1. Fe2Rh5Si [Pbam]: r²SCAN unit-cell edge length a 5.212 Å, length of lattice vector b 10.06 Å, c-axis lattice parameter 4.057 Å, ρ 10.21 g/cm³, average nearest-neighbor distance 2.471 Å
2. Ni₃Sn [P6₃/mmc]: PBEsol volume 12.4 A^3/atom [measured: volume 12.89 Å³/atom (diffraction)]
3. InScAl2N4 [P3m1]: LDA volume 12.3 A^3/atom
4. CrAs2 [Pnn2], at 10 GPa: r²SCAN maximum distance from As to its first-shell neighbors 2.471 Å, volume change -8.294 %